| crystal | symmetry | system | theory | remark | result | observed |
|---|---|---|---|---|---|---|
| trigonal AlBP2 | P3m1 | +1.5% uniaxial strain parallel to [1-100] | r2SCAN meta-GGA | - | average volume per atom 16.1 A^3/atom | - |
| trigonal In2AlN3 | P-3m1 | - | DFT (PBE) | - | E_f -0.05 eV atom⁻¹ | - |
| tetragonal Sc2PC2 | I4/mmm | - | PET-OMAD-S (machine-learned potential) | - | E_f -0.54 eV atom⁻¹ | - |
| trigonal ordered Sc0.5Ga0.5N | P3m1 | (0001)-plane biaxial strain: +1.5% | HSE06 hybrid DFT | - | calculated bandgap 3.14 eV | - |
| fcc aluminum | - | (111)-plane biaxial strain: +1.6% | AM05 | - | average volume per atom 16.4 A^3/atom | unstrained Al (Fm-3m): volume = 16.41 Å³/atom (diffraction) |
| cubic titanium dihydride | - | external pressure of 6 GPa | PET-OMAD-S (machine-learned potential) | - | average volume per atom 6.7 A^3/atom | TiH2 (Fm-3m) at ambient pressure: volume = 7.25 Å³/atom (diffraction) |
| tetragonal AlBN2 | P-4m2 | (001)-plane biaxial strain: +4.5% | mBJ | - | calculated minimum direct energy gap 4.199 eV | - |
| Zr2Mo2CN | I-4m2 | - | r2SCAN meta-GGA | doubtful | ħω_p,ab 3.390 eV | - |
| 4H-Ag | P63/mmc | -3% biaxial strain in the (0001) plane | DFT (PBEsol) | - | phonon resistivity ρph perpendicular to c at T = 300 K 1.552 μΩ·cm; 300 K lattice-scattering resistivity along c 1.770 μΩ·cm; electron-phonon coupling parameter 0.121; electron mean free path at 300 K 53.08 nm | unstrained Ag (Fm-3m): resistivity = 1.59 μΩ cm (DC), resistivity = 1.6 μΩ cm (bulk), electron–phonon coupling constant = 0.1 (empirical, from tunnelling, Tc and specific heat) |
| rock-salt cesium fluoride | - | external pressure of 2 GPa | PET-OMAD-S (machine-learned potential) | - | average volume per atom 24.6 A^3/atom | CsF (Fm-3m) at ambient pressure: volume = 27.11 Å³/atom (diffraction) |
| cubic Al3Pb | Pm-3m | - | EAM (force field) | - | Voigt–Reuss–Hill shear modulus 7.30 GPa; Hill-averaged Young's modulus 20.97 GPa; largest normal-mode wavenumber at the simulation cell's Brillouin-zone center 182.5 1/cm; ν (Hill average) 0.437; longitudinal wave speed cL in a polycrystal 3.428 km/s; transverse elastic wave velocity in the polycrystal 1.146 km/s | - |
| rhombohedral GaBAs2 | R3m | (0001)-plane biaxial strain: +1.6% | r2SCAN meta-GGA | - | average volume per atom 18.6 A^3/atom | - |
| CaAgTeF | P4/nmm | - | WC | - | calculated minimum direct energy gap 1.333 eV | - |
| trigonal Ta3VC2 | P3m1 | - | DFT (PBEsol) | - | E_f -0.60 eV atom⁻¹ | - |
| AlB2-type vanadium diboride | - | - | DFT (PBEsol) | - | unit-cell edge length a 2.983 angstrom; unit-cell edge length c 2.989 angstrom; density 5.232 g/cm³; mean NN distance 1.908 angstrom | a = 2.998, c = 3.055 Å (C32 (AlB2 type)), density = 5.1 g/cm³ (hexagonal, X-ray) |
| trigonal ordered Mg0.5Cd0.5S | P3m1 | - | DFT-LDA | - | average volume per atom 22.8 A^3/atom | - |
| antifluorite rubidium selenide | - | (001)-plane biaxial strain: -1.2% | DFT (PBE) | - | average volume per atom 43.7 A^3/atom | unstrained Rb2Se (Fm-3m): volume = 42.97 Å³/atom (diffraction) |
| AlB2-type magnesium diboride | P6/mmm | -1.5% uniaxial strain parallel to [11-20] | PET-OMat-S (machine-learned potential) | - | average volume per atom 9.5 A^3/atom | unstrained MgB2 (P6/mmm): volume = 9.68 Å³/atom (diffraction) |
| beta-sodium azide | - | - | DFT-LDA | - | static dielectric constant κ 4.5 | static permittivity = 6.4 |
| tetragonal cadmium(II) fluoride | P4_2/mnm | - | DFT (PBEsol) | - | C44 19.06 GPa; ν (Hill average) 0.389 | CdF2 (fluorite, Fm-3m): Poisson's ratio = 0.36 (295 K, Hill average of single-crystal constants, ultrasonic pulse) |
| A15 Mo3Ga | - | - | BLYP | - | average volume per atom 16.0 A^3/atom | volume = 15.06 Å³/atom (65 K, diffraction) |
| TiSiO4 | I-4m2 | - | DFT (PBEsol) | without LO-TO splitting | highest optical phonon frequency at Γ 798 1/cm | - |
| trigonal ZrSiC2 | P3m1 | - | DFT (PBEsol) | - | bulk modulus 165 GPa | - |
| cubic ordered Mg0.25Cd0.75Ag | Im-3m | - | DFT (PBEsol) | - | density 9.128 g/cm³; mean NN distance 2.861 angstrom; unit-cell edge length a 6.608 angstrom; mean nearest-neighbour (NN) distance of magnesium for a coordination number of 8 2.861 angstrom; mean nearest-neighbour (NN) distance of cadmium for a coordination number of 8 2.861 angstrom | - |